At the r2SCAN level, TaSi2N4 in R3m shows a cell volume per atom of 11 Å³ per atom.
At the r2SCAN level, Sr3SnS4 in R-3m shows a bulk modulus K of 54 GPa.
According to r2SCAN+rVV10, SrSe3 in Pca2_1 has a cell volume per atom of 28 Å³ per atom.
At the r2SCAN level, TaP in P-6m2 shows a spin polarization of the current (negative for minority spin) of 0.00 %, an ωp,min over all directions of 1.94 eV, a maximum directional plasma frequency ωp,max of 2.56 eV, a resistivity scaling figure of merit ρ0 × λ of 50.9 10⁻¹⁶ Ω m², a (ρλ)_min (best transport axis) of 37.7 10⁻¹⁶ Ω m² and a (ρλ)_max (worst axis) of 61.6 10⁻¹⁶ Ω m².
According to r2SCAN, Pt16Sn16S15 in R3 has a cell volume per atom of 20 Å³ per atom.
At the r2SCAN level, Na6CaLaTe2 in P4/nmm shows a plasma energy (minimum over polarisation directions) of 1.10 eV, an ωp,mid/ωp,max (principal values) of 1, a planar-surface αs of 28 %, a visible light transmittance of a film 10 nm thick of 83 %, a −ε′/ε″ (800 nm) of 3.59 and a reflectance R at λ = 800 nm of 85 %.
According to r2SCAN, Cs2VSe3 in Cmcm (temperature: 300) has a four-phonon scattering rate of heat-carrying phonons normalized to their total rate at 300 K (Boltzmann equation, r2SCAN functional) of 16.0 % and a phonon mean free path at 50% cumulative lattice thermal conductivity at 300 K (BTE, r2SCAN) of 3.0 nm.
At the r2SCAN level, Ba3LaTi4O12 in Im-3m shows a bulk modulus K of 187 GPa.
At the r2SCAN+U level, delafossite CuFeO2 in R-3m shows a largest atomic magnetic moment of 4.00 Bohr magnetons, a volume magnetization μ0M of 0.00 T and an energy advantage of parallel spin alignment over the best alternative arrangement of -10 meV per magnetic atom. In experiments on CuFeO2 (R-3m), the ordered moment is 4.4 μB (delafosite, for Fe) and the saturation moment per atom is 1.25 μB (delafossite, rhombohedral, powder, in a saturating field, 8 K, pulsed-field magnetization).
At the PBEsol level, Li5Ga2Al2 in P-3m1 shows a cell volume per atom of 15 Å³ per atom.
According to r2SCAN+rVV10, ZnBe3Se4 in I-42m has a formation energy of -0.9 eV per atom.
According to Boltzmann equation in r2SCAN+rVV10, with Ba's mass set to 300, Ba4GeSb4 in P-43n (temperature: 300, mass of: Ba, mass: 300.0) has a directionally averaged κL at 300 K from the r2SCAN phonon BTE with one element's mass altered of 1.22 W m-1 K-1, a largest principal value of the r2SCAN BTE lattice thermal conductivity tensor at 300 K with the mass of one element artificially altered of 1.22 W m-1 K-1, a lattice thermal conductivity along the least conductive direction at 300 K (BTE, r2SCAN, one element's atomic mass modified) of 1.22 W m-1 K-1, a r2SCAN-BTE phonon thermal conductivity anisotropy factor (highest/lowest direction) at 300 K after changing the atomic mass of one element of 1.00, a direction-averaged κL at 300 K without isotope scattering (r2SCAN phonon BTE, modified atomic mass for one element) of 1.22 W m-1 K-1 and a mean fractional linewidth ⟨Γ/ω⟩ at T = 300 K from the phonon BTE (r2SCAN, one element assigned a different mass) of 2.00 %.
At the r2SCAN+U level, Cu2Zn3(AsO4)3 in P-1 shows a calculated direct band gap of 0.60 eV.
At the Boltzmann equation in PET-MAD, on a structure that the potential relaxed and DFT didn't level, AuGaO2 in R-3m (temperature: 300, grain: 50) shows a MLIP-BTE fraction of phonon thermal conductivity arising from intermode tunneling at 300 K of 0.89 %, a fraction of the scattering of heat-carrying phonons arising from four-phonon (4ph) processes at 300 K in a Boltzmann transport calculation with a machine learning interatomic potential (MLIP) of 11.1 %, a MLIP-BTE mean free path Λ50 at 50% thermal conductivity accumulation at 300 K of 64.0 nm, a BTE-calculated a-axis lattice thermal conductivity κL at T = 300 K using a machine learning potential (MLP) of 19.16 W m-1 K-1, a MLIP-based phonon thermal conductivity in the b direction at 300 K from Boltzmann transport theory of 19.16 W m-1 K-1 and a lattice contribution to the c-axis thermal conductivity at 300 K from Boltzmann transport theory with a machine learning potential (MLP) of 30.65 W m-1 K-1.
According to HSE06, Rb4KTlCd2Ga2Se8 in Pc has a calculated band gap of 2.6 eV.
At the an independent-particle absorption spectrum (r2SCAN+rVV10, shifted to HSE06's gap) level, Zn4Sn2SeS3Cl8 in Pm shows a calculated absorption onset relative to the band gap of 0.86 eV, a refractive-index anisotropy at 589 nm of 0.159 and a real part of the complex refractive index at 589 nm of 2.22.
At the r2SCAN level, CdZn3Mn4S8 in P-4 shows a cell volume per atom of 21 Å³ per atom.
According to DD-RSH-CAM with spin-orbit coupling, Li5NbO5 in C2/m has a calculated band gap of 6.3 eV.
According to G0W0 from r2SCAN, GaAl(H2S)BrCl5·H2O in P1 (gap: G0W0) has a calculated smallest direct gap from G₀W₀, neglecting the electron–hole interaction of 7.49 eV.
According to r2SCAN, Ho2Fe3Si5 in P4/mnc (wavelength: 250, thickness: 10) has a CIELAB yellow-blue coordinate b* of 1, a CIE 1976 a,b chroma of 1, a planar-surface αs of 51 %, a visible light transmittance of a film 10 nm thick of 21 %, a width of the photon-energy range with indefinite permittivity of 0.00 eV and a 250 nm reflectivity contrast between light polarizations of 3 points.
According to r2SCAN, YSc3V2B12 in P6/mmm has a total magnetic moment per atom of 0.0 μB per atom.
At the Meep, on r2SCAN level, SrFe2Si2 in I4/mmm shows a wire grid polarizer contrast ratio at 365 nm of 25.0 dB and a 365 nm transmittance as a wire-grid polarizer of 65 %.
According to HSE06, SrCuSF in P4/nmm has a lattice thermal conductivity along the a axis at 300 K from the Boltzmann transport equation with HSE06 of 2.47 W m-1 K-1, a HSE06 phonon thermal conductivity in the b direction at 300 K from Boltzmann transport theory of 2.47 W m-1 K-1, a c-axis κl at T = 300 K obtained by solving the BTE at the HSE06 level of 1.38 W m-1 K-1, a phonon mean free path at 50% cumulative lattice thermal conductivity at 300 K (BTE, HSE06) of 7.6 nm, an average isotopically pure lattice thermal conductivity at 300 K (BTE, HSE06) of 2.11 W m-1 K-1 and a relative weight of the four-phonon channel in the scattering of phonons that carry heat, from HSE06-based Boltzmann transport at 300 K of 21.1 %.
According to r2SCAN, the (101) surface of NiAlSi in P4/nmm (no spin) has a workfunction of 4.7 eV.